First-principles data

TiW₆ (C2/m) | EAM (force field) | shear modulus (Hill average) 133.7 GPa | Young's modulus (Hill average) 342.2 GPa | Poisson's ratio (Hill average) 0.280 | longitudinal speed of sound in a polycrystal 5.080 km/s | transverse speed of sound in a polycrystal 2.811 km/s | elastic Debye temperature 369.0 K
ordered Ga₀.₈Al₀.₂P (Imm2) | GFN1-xTB (tight binding) | shear modulus (Hill average) 38.60 GPa | Young's modulus (Hill average) 97.57 GPa | Poisson's ratio (Hill average) 0.264 | Vickers hardness (empirical estimate) 5.828 GPa
Th3Sc (Pm-3m) | DFT (r2SCAN) | shear modulus (Hill average) 31.17 GPa | Young's modulus (Hill average) 78.11 GPa | Poisson's ratio (Hill average) 0.253 | longitudinal speed of sound in a polycrystal 3.067 km/s | transverse speed of sound in a polycrystal 1.764 km/s | elastic Debye temperature 186.2 K
A15 Nb₃Pt (Pm3̄n) | r2SCAN+rVV10 | shear modulus (Hill average) 90.52 GPa | Young's modulus (Hill average) 239.1 GPa | elastic constant C11 413.0 GPa | elastic constant C12 127.2 GPa | elastic constant C44 66.10 GPa | Poisson's ratio (Hill average) 0.321
ordered In₀.₈Al₀.₂As (R3m) | DFT (PBEsol) | shear modulus (Hill average) 27.57 GPa | Young's modulus (Hill average) 71.45 GPa | elastic constant C11 99.54 GPa | elastic constant C12 41.45 GPa | elastic constant C13 33.14 GPa | elastic constant C33 110.3 GPa
Zn₄CdSSe₂Te₂ (Cm) | Stillinger-Weber (force field) | shear modulus (Hill average) 32.29 GPa | Young's modulus (Hill average) 84.35 GPa | highest zone-centre vibration of the computed cell 420.7 cm⁻¹ | energy of mixing from Zn5SSe2Te2 and Cd5SSe2Te2 in the Cm structure -5.988 meV/atom | Poisson's ratio (Hill average) 0.306 | longitudinal speed of sound in a polycrystal 4.644 km/s
Si₂GeC (P4̄m2) | PET-OMat-S (machine-learned potential) | shear modulus (Hill average) 51.84 GPa | Young's modulus (Hill average) 135.0 GPa | Poisson's ratio (Hill average) 0.302 | longitudinal speed of sound in a polycrystal 6.928 km/s | transverse speed of sound in a polycrystal 3.689 km/s | elastic Debye temperature 493.8 K
HfVO₄ (P2₁/m) | SevenNet-l3i5 (machine-learned potential) | shear modulus (Hill average) 24.32 GPa | Young's modulus (Hill average) 67.78 GPa | highest zone-centre vibration of the computed cell 854.9 cm⁻¹
rhombohedral sodium niobate (R3c) | MACE-MPA-0 (machine-learned potential) | shear modulus (Hill average) 40.47 GPa | Young's modulus (Hill average) 106.6 GPa | elastic constant C11 179.6 GPa | elastic constant C12 65.54 GPa | elastic constant C13 55.17 GPa | elastic constant C33 166.0 GPa
CoAl2 (P-3m1) | SevenNet-l3i5 (machine-learned potential) | shear modulus (Hill average) 33.36 GPa | Young's modulus (Hill average) 92.95 GPa | elastic constant C11 172.1 GPa | elastic constant C12 112.2 GPa | elastic constant C13 122.3 GPa | elastic constant C33 294.5 GPa
zinc-blende boron nitride | PET-OMAD-S (machine-learned potential) | shear modulus (Hill average) 337.4 GPa | Young's modulus (Hill average) 773.1 GPa | elastic constant C11 708.0 GPa | elastic constant C12 191.6 GPa | elastic constant C44 403.5 GPa; vs experiment: shear modulus = 410 GPa (zincblende, ceramic, resonance ultrasound spectroscopy with micromechanics correction), Young's modulus = 850 GPa (cubic, ceramic, 298 K), C11 = 820 GPa (cubic (c-BN)), C12 = 190 GPa (cubic, 298 K), C44 = 480 GPa (cubic)
Ge₂N₂O (Cmc2₁) | DFT (r2SCAN) | shear modulus (Hill average) 65.77 GPa | Young's modulus (Hill average) 157.0 GPa
Hf₃Zr₃N₆S₂O (Cm) | MACE-MPA-0+D3(BJ) (machine-learned potential) | shear modulus (Hill average) 67.18 GPa | Young's modulus (Hill average) 177.8 GPa | highest zone-centre vibration of the computed cell 660.7 cm⁻¹ | energy of mixing from HfZrN2O and HfZrN2S in the Cm structure 57.37 meV/atom | Poisson's ratio (Hill average) 0.324 | longitudinal speed of sound in a polycrystal 5.636 km/s
Na₂Mn₂AsSb (P4mm) | SevenNet-l3i5 (machine-learned potential) (remark: not the ground state; doubtful: it relaxed to a cell whose proportions differ from the given one's by over 8%) | shear modulus (Hill average) 12.23 GPa | Young's modulus (Hill average) 28.98 GPa | elastic constant C11 57.91 GPa | elastic constant C12 4.63 GPa | elastic constant C13 8.13 GPa | elastic constant C33 12.42 GPa
Ba₂SrCa₃Hg₄ (Pm) | MACE-MPA-0 (machine-learned potential) | shear modulus (Hill average) 9.73 GPa | Young's modulus (Hill average) 25.55 GPa | highest zone-centre vibration of the computed cell 131.9 cm⁻¹ | energy of mixing from Sr3Ca3Hg4 and Ba3Ca3Hg4 in the Amm2 structure 2.040 meV/atom
Hf₂SiGeO₈ (Cmmm) | MACE-MPA-0 (machine-learned potential) | shear modulus (Hill average) 115.6 GPa | Young's modulus (Hill average) 293.4 GPa | highest zone-centre vibration of the computed cell 802.2 cm⁻¹ | Poisson's ratio (Hill average) 0.269 | longitudinal speed of sound in a polycrystal 6.943 km/s | transverse speed of sound in a polycrystal 3.901 km/s